Simulation summary

We ran r2SCAN on CuSiAsS (R3m) and found that its a-axis length is 3.774 Å, its c-axis length is 18.50 Å, its density is 4.337 g/cm³ and its mean nearest-neighbor separation is 2.217 Å.
We ran r2SCAN on NaAlSe2 (C2) (+2.4% strain applied along the [010] axis) and found that its a-axis length is 5.994 Å, its lattice constant b is 14.51 Å, its c-axis length is 6.907 Å, its density is 2.299 g/cm³, its mean nearest-neighbor separation is 2.537 Å and its shortest Al nearest-neighbour distance is 2.392 Å.
We ran r2SCAN on Zr2Co2Ag (Immm) (-1.5% equibiaxial strain in (001)) and found that its a-axis length is 4.198 Å, its lattice constant b is 5.198 Å, its c-axis length is 7.475 Å, its density is 8.311 g/cm³, its mean nearest-neighbor separation is 2.440 Å and its shortest Ag nearest-neighbour distance is 2.589 Å.
When Cs2AuCuSe2 (C2/m) is calculated with r2SCAN, the a-axis length is 15.69 Å, the lattice constant b is 5.474 Å, the c-axis length is 5.361 Å, the density is 4.938 g/cm³, the mean nearest-neighbor separation is 2.767 Å and the cell angle beta (conventional cell) is 91.06 degrees.
When InGa5Bi6 (P3m1) (under 8 GPa) is calculated with r2SCAN, the a-axis length is 4.342 Å, the c-axis length is 21.18 Å, the density is 8.246 g/cm³, the mean nearest-neighbor separation is 2.639 Å, the shortest Bi nearest-neighbour distance is 2.619 Å and the maximum distance from Bi to its first-shell neighbors is 2.775 Å.
When YZrPd2 (Amm2) is calculated with r2SCAN, the a-axis length is 4.509 Å, the lattice constant b is 3.535 Å, the c-axis length is 10.29 Å, the density is 7.957 g/cm³ and the mean nearest-neighbor separation is 2.815 Å.
We ran r2SCAN on MgCd2S3 (P-3m1) (-1% biaxial strain in the (0001) plane) and found that its a-axis length is 3.763 Å, its c-axis length is 9.399 Å, its density is 4.976 g/cm³, its mean nearest-neighbor separation is 2.661 Å, its shortest Mg nearest-neighbour distance is 2.617 Å and its maximum distance from Mg to its first-shell neighbors is 2.617 Å.
We ran r2SCAN on ordered Cs0.5Na0.5Br (R-3m) (under 3 GPa) and found that its a-axis length is 4.297 Å, its c-axis length is 23.54 Å, its density is 4.179 g/cm³, its mean nearest-neighbor separation is 3.049 Å and its Na-site bond length averaged over the 6 nearest neighbours is 2.918 Å.
When HfWSi (Fmmm) is calculated with r2SCAN, the a-axis length is 5.088 Å, the lattice constant b is 8.471 Å, the c-axis length is 8.924 Å, the density is 13.48 g/cm³ and the mean nearest-neighbor separation is 2.605 Å.
In the lab, SrHfO3 (E2_1 (perovskite type), Pm-3m) at ambient pressure shows a = 4.08 Å (listed as cubic, diffraction). In the lab, SrHfO3 (orthorhombic perovskite, Pnma) at ambient pressure shows a density of 7.6 g/cm³. When cubic strontium hafnium oxide (under 10 GPa) is calculated with r2SCAN, the a-axis length is 4.048 Å, the density is 7.862 g/cm³, the mean nearest-neighbor separation is 2.192 Å and the Hf-site bond length averaged over the 6 nearest neighbours is 2.024 Å.
When Be2Zn3SSe4 (R3m) (under 6 GPa) is calculated with r2SCAN, the a-axis length is 3.731 Å, the c-axis length is 46.08 Å, the density is 5.041 g/cm³, the mean nearest-neighbor separation is 2.249 Å, the shortest Be nearest-neighbour distance is 2.173 Å and the maximum distance from Be to its first-shell neighbors is 2.255 Å.
In the lab, NbB2 (P6/mmm) shows a = 3.089, c = 3.303 Å (AlB2 type (C32), ideal composition, X-ray diffraction) and a density of 6.97 g/cm³ (hexagonal). We ran r2SCAN on AlB2-type NbB2 (P6/mmm) and found that its a-axis length is 3.101 Å, its c-axis length is 3.325 Å, its density is 6.867 g/cm³, its mean nearest-neighbor separation is 2.008 Å and its avg. distance from Nb to its 12 NNs is 2.443 Å.
When LiCu2BiS4 (I-42m) (+0.75% biaxial strain in the (001) plane) is calculated with r2SCAN, the a-axis length is 5.545 Å, the c-axis length is 10.93 Å, the density is 4.655 g/cm³, the mean nearest-neighbor separation is 2.341 Å, the shortest Li nearest-neighbour distance is 2.429 Å and the maximum distance from Li to its first-shell neighbors is 2.429 Å.
We ran r2SCAN on InAl4BAs6 (P3m1) and found that its a-axis length is 3.975 Å, its c-axis length is 19.57 Å, its density is 4.235 g/cm³ and its mean nearest-neighbor separation is 2.382 Å.
In experiments on SnS (Pnma), a = 11.2, b = 3.987, c = 4.334 Å (diffraction, on the paper's own axes). In experiments on unstrained SnS (orthorhombic, Pnma), the density is 5.08 g/cm³. When α-SnS (Pnma) (-2.25% biaxial strain in the (001) plane) is calculated with r2SCAN, the a-axis length is 11.09 Å, the lattice constant b is 3.866 Å, the c-axis length is 4.705 Å, the density is 4.965 g/cm³, the mean nearest-neighbor separation is 2.619 Å and the shortest Sn nearest-neighbour distance is 2.619 Å.
We ran r2SCAN on ordered In0.75Al0.25P0.5Sb0.5 (Pm) and found that its a-axis length is 6.074 Å, its lattice constant b is 4.305 Å, its c-axis length is 8.710 Å, its density is 4.935 g/cm³, its mean nearest-neighbor separation is 2.552 Å and its cell angle beta (conventional cell) is 90.27 degrees.
We ran r2SCAN on Nb2AuC (R-3m) and found that its a-axis length is 3.166 Å, its c-axis length is 20.78 Å, its density is 10.90 g/cm³ and its mean nearest-neighbor separation is 2.363 Å.
We ran r2SCAN on KMg2Cd2As3 (R-3m) and found that its a-axis length is 4.447 Å, its c-axis length is 35.93 Å, its density is 4.349 g/cm³ and its mean nearest-neighbor separation is 2.732 Å.
We ran r2SCAN on Ga4AlSb5 (Imm2) and found that its a-axis length is 4.355 Å, its lattice constant b is 21.71 Å, its c-axis length is 6.127 Å, its density is 5.243 g/cm³ and its mean nearest-neighbor separation is 2.656 Å.
We ran r²SCAN+D3(BJ) on TaWS2Se2 (P3m1) (+1% equibiaxial strain in (0001)) and found that its a-axis length is 3.342 Å, its c-axis length is 12.61 Å, its density is 7.994 g/cm³, its mean nearest-neighbor separation is 2.484 Å, its shortest Se nearest-neighbour distance is 2.546 Å and its maximum distance from Se to its first-shell neighbors is 2.583 Å.
When Y4In2O (I4/mmm) is calculated with PBEsol, the a-axis length is 4.586 Å, the c-axis length is 16.18 Å, the density is 5.868 g/cm³ and the mean nearest-neighbor separation is 2.655 Å.
We ran r²SCAN+D3(BJ) on SrCdAsI (R-3m) (+1% equibiaxial strain in (0001)) and found that its a-axis length is 4.553 Å, its c-axis length is 43.67 Å, its density is 5.106 g/cm³, its mean nearest-neighbor separation is 2.993 Å, its shortest Cd nearest-neighbour distance is 2.761 Å and its maximum distance from Cd to its first-shell neighbors is 2.797 Å.
We ran r2SCAN on MgSc2Pd3 (P4/mmm) (under 2.5 GPa) and found that its a-axis length is 3.255 Å, its c-axis length is 9.547 Å, its density is 7.118 g/cm³, its mean nearest-neighbor separation is 2.789 Å, its shortest Pd nearest-neighbour distance is 2.773 Å and its maximum distance from Pd to its first-shell neighbors is 3.255 Å.
We ran HSE06 on Cu2CdSiSe4 (Pmn21) (-1% strain applied along the [100] axis) and found that its a-axis length is 7.964 Å, its lattice constant b is 6.896 Å, its c-axis length is 6.609 Å, its density is 5.339 g/cm³, its mean nearest-neighbor separation is 2.368 Å and its shortest Si nearest-neighbour distance is 2.288 Å.
When Sn2PbGeSe2Te2 (Pm) is calculated with r²SCAN+rVV10, the a-axis length is 4.674 Å, the lattice constant b is 4.246 Å, the c-axis length is 11.79 Å, the density is 6.602 g/cm³, the mean nearest-neighbor separation is 2.759 Å and the cell angle beta (conventional cell) is 90.34 degrees.
When YCu4Zn2 (I4/mmm) (+0.75% biaxial strain in the (001) plane) is calculated with r2SCAN, the a-axis length is 6.440 Å, the c-axis length is 4.924 Å, the density is 7.707 g/cm³, the mean nearest-neighbor separation is 2.503 Å, the shortest Y nearest-neighbour distance is 2.827 Å and the maximum distance from Y to its first-shell neighbors is 3.007 Å.
When unstrained BaO2 (C11, I4/mmm) is measured, a = 3.806, c = 6.841 Å. When unstrained BaO2 (tetragonal, I4/mmm) is measured, the density is 5.43 g/cm³. When tetragonal barium dioxide (-0.75% strain applied along the [001] axis) is calculated with r2SCAN, the a-axis length is 3.815 Å, the density is 5.676 g/cm³, the maximum distance from Ba to its first-shell neighbors is 2.797 Å and the mean transverse strain ε_trans is 0.128 %.
When SnS2 (P63mc) is measured, a = 3.65, c = 11.8 Å (berndtite-4H). When SnS2 (P-3m1) is measured, the density is 4.5 g/cm³ (288 to 298 K). We ran HSE06+D3 on 4H-stannic sulfide and found that its a-axis length is 3.648 Å, its c-axis length is 12.17 Å, its density is 4.329 g/cm³, its mean nearest-neighbor separation is 2.557 Å, its shortest Sn nearest-neighbour distance is 2.557 Å and its maximum distance from Sn to its first-shell neighbors is 2.557 Å.
In the lab, LaPd2Al3 (P6/mmm) shows a = 5.508, c = 4.227 Å (diffraction). We ran r2SCAN on LaPd2Al3 (P6/mmm) and found that its a-axis length is 5.495 Å, its c-axis length is 4.258 Å, its density is 6.453 g/cm³ and its mean nearest-neighbor separation is 2.741 Å.
When BiSbSe2Te (P21/m) (under 3 GPa) is calculated with r²SCAN+D3(BJ), the a-axis length is 7.124 Å, the lattice constant b is 4.112 Å, the c-axis length is 9.806 Å, the density is 7.340 g/cm³ and the mean nearest-neighbor separation is 2.814 Å.
We ran r2SCAN on CrSnO2 (P63/mmc) and found that its a-axis length is 3.058 Å, its c-axis length is 13.09 Å, its density is 6.348 g/cm³, its mean nearest-neighbor separation is 2.088 Å, its shortest Cr nearest-neighbour distance is 2.019 Å and its maximum distance from Cr to its first-shell neighbors is 2.019 Å.
When FePtNi (I4mm) is calculated with r2SCAN, the a-axis length is 2.689 Å, the c-axis length is 10.61 Å, the density is 13.41 g/cm³, the mean nearest-neighbor separation is 2.542 Å, the shortest Fe nearest-neighbour distance is 2.489 Å and the maximum distance from Fe to its first-shell neighbors is 2.689 Å.